Calculated properties

Within HSE06 hybrid DFT, TiSnS4 [P-3m1] (ε_biax = +1.6% in the (0001) plane) is found to have a calculated bandgap energy of 0.97 eV. When Ag2O (Pn-3m) is measured, the band gap is 1.2 eV. cuprite-type silver oxide was studied in B3LYP, where its calculated bandgap energy equals 1.58 eV. InAlPAs [P3m1] (under uniaxial strain of +4.5% in the [11-20] direction, other dimensions fixed) was studied in GW (G₀W₀@PBE), where its calculated bandgap energy equals 0.78 eV. Ba2ZnSeO6 [Fm-3m] was studied in SCAN, where its calculated bandgap energy equals 0.00 eV. In the lab, unstrained GaN (zinc-blende, F-43m) shows a band gap of 3.27 eV (approximate value). zinc-blende gallium nitride [F-43m] ([111] axis strained uniaxially by +3%) was studied in HSE06@PBE, where its calculated bandgap energy equals 2.49 eV. Al5PAs2Sb2 [Cm] was studied in HSE06@PBE, where its calculated bandgap energy equals 1.57 eV. Within r2SCAN meta-GGA, PdPt3SiGe3 [Pm] (ε_biax = +0.8% in the (010) plane) is found to have a calculated bandgap energy of 0.00 eV. Within DFT (PBEsol), KScZr2O6 [Amm2] (cell parameters taken from KScTi2O6) is found to have a calculated bandgap energy of 3.74 eV. ZrSiC2 [P3m1] was studied in WC, where its calculated bandgap energy equals 0.64 eV. Within r2SCAN meta-GGA, Mg4GeSiO8 [P3m1] ([0001] axis strained uniaxially by +0.8%) is found to have a calculated bandgap energy of 4.69 eV. Within HSE06 hybrid DFT, InAu2Sb3 [P3m1] is found to have a calculated bandgap energy of 0.00 eV. GaAl2B3N6 [Cm] ([100] axis strained uniaxially by +1.5%) was studied in HSE06@PBE, where its calculated bandgap energy equals 5.52 eV. Within PBE0, Hf2Se3Te [P2_1/m] is found to have a calculated bandgap energy of 0.00 eV. When TiO2 (I41/amd) is measured, the band gap is 3.2 eV (anatase). Within DFT-LDA, anatase titanium dioxide [I4_1/amd] is found to have a calculated bandgap energy of 2.02 eV. In the lab, HfTiO4 (orthorhombic, Pbcn) shows an optical gap of 3.42 eV (film, annealed, indirect allowed transition, XPS Hf:Ti 0.38:0.62, optical absorption). Within HSE06 hybrid DFT, HfTiO4 [P21] (+1% uniaxial strain along [100]) is found to have a calculated bandgap energy of 4.02 eV. GaAlN2 [Pmn2_1] ([100] axis strained uniaxially by +1.2%) was studied in HSE06@PBE, where its calculated bandgap energy equals 4.05 eV. Within DFT (PBEsol), TaMo [R-3m] (under 6 GPa) is found to have a calculated bandgap energy of 0.00 eV. As measured, unstrained BN (phase not stated) has a band gap of 6.0 eV (indirect). Within HSE06@PBE, w-boron nitride (ε_biax = -0.75% in the (0001) plane) is found to have a calculated bandgap energy of 6.50 eV. Within DFT (PBEsol), ZrAgGe [I4/mmm] ([110] axis strained uniaxially by +1%) is found to have a calculated bandgap energy of 0.00 eV. Na2H3CO4F [P2_1/m] (ε_biax = +1% in the (010) plane) was studied in DFT (PBEsol), where its calculated bandgap energy equals 5.02 eV. Ta4Mo2RuCo [R-3m] (ε_biax = +2% in the (0001) plane) was studied in r2SCAN meta-GGA, where its calculated bandgap energy equals 0.00 eV. Measurements on GaAl2N3 (alloy, P63mc) find a band gap of 4.87 eV (film, optical transmittance and reflectance). Within HSE03, GaAl2N3 [Cm] (Cm site ordering, fraction of unlike pairs = 50%) is found to have a calculated bandgap energy of 4.28 eV. BaSrBi [I4/mmm] (-1% biaxial strain in the (001) plane) was studied in LAK, where its calculated bandgap energy equals 0.00 eV. When Mo0.5Ru0.5 (alloy) is measured, the band gap is 0 eV (a metal, no gap). Within rSCAN, RuMo [P3m1] is found to have a calculated bandgap energy of 0.00 eV. Within DFT-LDA, zinc chloride [R-3m] is found to have a calculated bandgap energy of 3.89 eV. Within rev-vdW-DF2, Al2B4N5P [P3m1] (under 3 GPa) is found to have a calculated bandgap energy of 0.00 eV. As measured, GaS (β) has a band gap of 2.5 eV (indirect). gallium(II) sulfide [P6_3mc] was studied in PBE0@PBE, where its calculated bandgap energy equals 2.89 eV. In experiments on unstrained GaP0.5As0.5 (alloy, F-43m), the band gap is 2.05 eV. Within HSE06@PBE, Ga2PAs [P-4m2] (ε_biax = +1% in the (100) plane) is found to have a calculated bandgap energy of 1.75 eV. Within r2SCAN meta-GGA, an ultrathin sheet of SnSSe is found to have a calculated bandgap energy of 1.28 eV. Mo4S2SeTe5 [Pm] was studied in r2SCAN+rVV10, where its calculated bandgap energy equals 0.65 eV. Measurements on unstrained HfSiO4 (amorphous) find a band gap of 6.0 eV. Within HSE06@PBE, hafnium silicate [P2] (+3% shear, axes [001] and [010]) is found to have a calculated bandgap energy of 6.48 eV. Experimentally, Mo0.5W0.5Se2 (monolayer, P63/mmc) has an optical gap of 1.65 eV (monolayer, 12 K, photoluminescence). WMoSe4 [P-6m2] was studied in HSE06@PBE, where its calculated bandgap energy equals 1.31 eV.